DFT results

When Ti3VO8 (space group Cm, No. 8) ((001) plane strained biaxially by -1%) is calculated with PBE, the maximum local spin moment is 0.742 μB, the ΔE vs. the undeformed cell is 2.886 meV per atom and the mean in-plane stress σ∥ (positive = tensile) is 0.800 GPa. We ran PBEsol on RuWO5 (space group Amm2, No. 38) and found that its average volume per atom is 12.8 A^3/atom. When wurtzite InP (uniaxial [0001] strain of +4.5%) is calculated with PBEsol (remark: doubtful: the gap is so narrow that the bands may be inverted), the directionally averaged hole effective mass (harmonic mean) is 0.086 m_0. In the lab, InP (P63mc) shows a hole mass of 0.81 m_e (nanostructure, along c, magneto-photoluminescence up to 29 T). When ordered TiS0.5Se1.5 (space group P3m1, No. 156) is calculated with PBE+D3(BJ), the average volume per atom is 19.9 A^3/atom. We ran MACE-MPA-0 (machine-learned potential) on Cr2ZrTiN4 (space group Pmm2, No. 25) (remark: without LO-TO splitting) and found that its ω_max(Γ) is 497 cm^-1. When NbAg (space group Pmma, No. 51) is calculated with PBEsol, the ΔHf is 0.24 eV/atom. We ran PET-OMat-S (machine-learned potential) on HfZrTi2Si4 (space group Pm) (+0.5% biaxial strain in the (001) plane) and found that its ΔE vs. the undeformed cell is 0.665 meV per atom and its mean in-plane stress σ∥ (positive = tensile) is 1.302 GPa. When InAl2P3 (space group I-4m2, No. 119) is calculated with PET-OMat-S+D3(BJ) (machine-learned potential), the average volume per atom is 21.8 A^3/atom. When GaP (space group R-3m, No. 166) is calculated with GW (G0W0@PBE), the calculated direct band gap is 1.865 eV. In experiments on GaP (F-43m), the smallest direct gap is 2.78 eV (298 K, at zone centre). We ran PBE on L12 Fe3Pt (space group Pm-3m, No. 221) and found that its electronic DOS in a window of about ±0.2 eV centered on the Fermi energy is 1.122 states/eV per atom, its Fermi-surface average of vF is 3.091 10⁵ m/s, its spin polarization around the Fermi energy is -60.82 %, its Voigt–Reuss–Hill shear modulus is 29.55 GPa, its Hill-averaged Young's modulus is 83.90 GPa and its C11 is 185.5 GPa. We ran r2SCAN on a sheet of GaTe and found that its calculated energy band gap is 1.82 eV. We ran LAK on Ba2CuTeSe6 (space group I4/m, No. 87) and found that its calculated energy band gap is 0.00 eV. When Sn3S2Te (space group P-3m1) (on the lattice of Pb3S2Te) is calculated with PBE (remark: without LO-TO splitting), the ω_max(Γ) is 192 cm^-1. When Ga3As2Sb (space group Imm2) (-1% biaxial strain in the (100) plane) is calculated with HSE06@PBE, the calculated direct band gap is 0.901 eV. We ran HSE03 on VCuBr2F (space group P2/m, No. 10) and found that its calculated energy band gap is 2.40 eV. We ran PBE+D3(BJ) on CuSO3 (space group P2_1/m, No. 11) (fixed AgSO3 cell) and found that its calculated direct band gap is 0.400 eV. When vacancy-ordered double perovskite K2SnBr6 (space group Fm-3m, No. 225) ((001) plane strained biaxially by -1.6%) is calculated with PBE0@PBE, the calculated energy band gap is 2.86 eV. When delta′-NbN ((10-10) plane strained biaxially by -3%) is calculated with PET-OMAD-S (machine-learned potential), the frequency of the lowest Γ-point optical mode (negative values denote imaginary frequencies) is 185.1 cm^-1. When WMo3S8 (space group Cm) is calculated with PET-OMat-S+D3(BJ) (machine-learned potential) (remark: without LO-TO splitting), the ω_max(Γ) is 461 cm^-1. We ran optB86b-vdW on antiperovskite Ca3SnO (space group Pm-3m) (+1.5% biaxial strain in the (001) plane) and found that its frequency of the lowest Γ-point optical mode (negative values denote imaginary frequencies) is 109.4 cm^-1. When ordered W0.5Mo0.5 (space group Cmmm, No. 65) (under biaxial strain of +2% in the (100) plane, other dimensions fixed) is calculated with PBE, the calculated energy band gap is 0.00 eV. When CrSeO4 (space group C2/c, No. 15) is calculated with TPSS, the maximum local spin moment is 3.525 μB. When SrAl2SnO6 (space group R32, No. 155) is calculated with r2SCAN, the cell parameter a is 5.259 Å, the unit-cell edge length c is 13.03 Å, the density is 5.686 g/cm3 and the ⟨dNN⟩ is 1.961 Å. We ran PBE on LaScO3 (space group R-3c, No. 167) (fixed LaLuO3 cell) (remark: doubtful) and found that its effective mass of electrons is 1.35 m_0. When triclinic Mn4Al11 ((100) plane strained biaxially by +3.6%) is calculated with PBE, the net magnetization is 0.18 μB per atom. When IrPdNi2Si4 (space group Pm, No. 6) ((010) plane strained biaxially by -2%) is calculated with PBE, the electronic DOS in a window of about ±0.2 eV centered on the Fermi energy is 0.291 states/eV per atom. When FeCoB (space group Amm2, No. 38) is calculated with PBE, the longest center-to-vertex distance in the Fe coordination polyhedron is 2.706 Å. When Ga3AsSb2 (space group Imm2, No. 44) is calculated with PBE+D3, the average volume per atom is 27.3 A^3/atom. We ran PBEsol on AgNiAsCl (space group R3m) (+0.8% biaxial strain in the (0001) plane) and found that its electronic DOS in a window of about ±0.2 eV centered on the Fermi energy is 0.586 states/eV per atom, its Fermi-surface average of vF is 3.405 10⁵ m/s, its ΔE vs. the undeformed cell is 0.715 meV per atom and its mean in-plane stress σ∥ (positive = tensile) is 0.676 GPa. When ordered In0.125Ga0.875S (space group P3m1, No. 156) is calculated with SevenNet-0+D3(BJ) (machine-learned potential), the ΔHf is -0.70 eV/atom. When CaBaTi2O6 (space group P4/mmm, No. 123) (fixed CaPbTi2O6 cell) is calculated with PBE, the calculated direct band gap is 2.102 eV. We ran PBE on LiSiNO (space group Pca2_1, No. 29) (uniaxial [010] strain of -1.2%) and found that its longest center-to-vertex distance in the N coordination polyhedron is 1.775 Å and its average Poisson strain is 0.191 %.